lambda-MnO2
functional: PBEsol
remark: not the ground state
largest spin moment on one atom: 2.600 μB
expt.: MnO2 (rutile, P42/mnm): ordered moment 2.34 μB (for Mn, neutron scattering)

Ni5Si2 (space group Cccm, no. 66), (010) face, film thickness 11.0 Å
functional: r2SCAN
density of states within about 0.2 eV of the Fermi level: 0.658 states/eV per atom

Sc2AgGa (space group P4/mmm), (110) surface, 7.0 Å film
functional: HSE06
calculated band gap: 0.00 eV

ZrTi4Mn (space group C2/m)
functional: r2SCAN
volume: 16.8 Å³ per atom

MgAgCu (space group P4/nmm, no. 129), point defect Fe_Cu, on 1 of 8 sublattice sites
functional: PBEsol
density of states within about 0.4 eV of the Fermi level: 0.381 states/eV per atom
spin polarisation near the Fermi level: -20.78 %
net spin moment of the cell: 2.371 μB
largest spin moment on one atom: 2.498 μB

TaMnGe (space group P-62m, no. 189), point defect Zr_Ta, on 1 of 9 sublattice sites
functional: PBEsol
remark: doubtful
substitution energy: -1.35 eV

hcp Co (space group P63/mmc), Na substituting for Co, 1 in 36
functional: SevenNet-l3i5 (machine-learned potential)
substitution energy: 1.69 eV

Hg3STe2 (space group I-4m2)
functional: Stillinger-Weber (force field)
shear modulus (Hill average): 16.18 GPa
Young's modulus (Hill average): 43.72 GPa
elastic constant C11: 70.93 GPa
elastic constant C12: 33.69 GPa
elastic constant C13: 41.26 GPa
elastic constant C33: 65.18 GPa

RhAs (space group Pnma, no. 62)
functional: HSE06
density of states within about 0.2 eV of the Fermi level: 0.291 states/eV per atom

LaZr8 (space group I4/mmm)
functional: PBEsol
remark: without LO-TO splitting
top optical phonon: 170 cm⁻¹

LiBa5Nb4O15 (space group R-3m), S substituting for O (site 1 of 3), 1 in 15
functional: r2SCAN
density of states within about 0.4 eV of the Fermi level: 0.149 states/eV per atom

MgZn2O3 (space group I-4m2, no. 119), point defect V_O^{0} (next to 2 Mg and 2 Zn), periodic cell with 30 atoms
functional: r2SCAN
mean outward shift of the defect site's first shell of neighbours: -0.108 Å
largest shift of a host atom: 0.274 Å